| crystal | space group | functional | average volume per atom [Å³/atom] | observed |
|---|---|---|---|---|
| Fe2Al4Si5O18 | Cccm | r2SCAN+U | 13.7 | volume = 13.56 Å³/atom (298 K, diffraction) |
| KPuO2(CO3) | P63/mmc, no. 194 | r2SCAN meta-GGA | 13.9 | volume = 13.78 Å³/atom (diffraction) |